Crystal	Symmetry	System	Theory	Result	measured
Cd2P2O7	C2/m	on the lattice of Co2P2O7	evGW@r2SCAN	theoretical lowest direct band-gap energy E_dir 7.923 eV	-
beryllium mercury sulfide (BeHgS2)	P-4m2, no. 115	-0.75% strain applied along the [001] axis	DFT-HSE06	theoretical lowest direct band-gap energy E_dir 2.014 eV	-
ordered Sn0.5Ge0.5Se0.5Te0.5	R3m, no. 160	+1.5% equibiaxial strain in (0001)	DFT-HSE06	theoretical lowest direct band-gap energy E_dir 0.730 eV	-
ordered In0.5Al0.5Sb0.25As0.75	P-4m2, no. 115	-1.5% strain applied along the [001] axis	SCAN0	theoretical lowest direct band-gap energy E_dir 1.964 eV	-
monoclinic WO3	P21/c	-	DFT-r2SCAN	theoretical lowest direct band-gap energy E_dir 1.802 eV	smallest direct gap = 3.5 eV (direct optical gap, photoelectrochemical)
rubidium sodium sulfide (RbNaS)	P4/nmm, no. 129	-	HSE06@PBE	theoretical lowest direct band-gap energy E_dir 3.536 eV	-
silver lead sulfide (Ag2Pb2S3)	C2/m, no. 12	-	LC-ωPBE	theoretical lowest direct band-gap energy E_dir 6.019 eV; Hill shear modulus 18.06 GPa; Hill-averaged Young's modulus 46.47 GPa; Poisson's ratio from the Hill-averaged bulk and shear moduli 0.287; longitudinal sound speed in the polycrystalline material 2.943 km s⁻¹; speed of sound (shear waves, polycrystal) 1.610 km s⁻¹	-
magnesium lead iodide (Mg2PbI6)	C2/m, no. 12	-	DFT-HSE06	theoretical lowest direct band-gap energy E_dir 3.836 eV; hole eff. mass (directional harmonic avg.) 0.861 m_0	-
ordered Mg0.25Cd0.25Zn0.5Se	Amm2, no. 38	-	r2SCANh	theoretical lowest direct band-gap energy E_dir 2.338 eV	-
ordered Cd0.25Zn0.75Se	P-43m, no. 215	-	DD-r2SCANH	theoretical lowest direct band-gap energy E_dir 2.311 eV	Cd0.25Zn0.75Se (alloy, F-43m): band gap = 2.46 eV (film, 15 K, photoluminescence)
barium yttrium silver sulfide (Ba2YAg5S6)	C2/m, no. 12	-	WC	theoretical lowest direct band-gap energy E_dir 1.327 eV	-
ordered Cd0.875Zn0.125S	P3m1, no. 156	in the unit cell of Cd7ZnSe8	DFT-HSE06	theoretical lowest direct band-gap energy E_dir 1.850 eV	-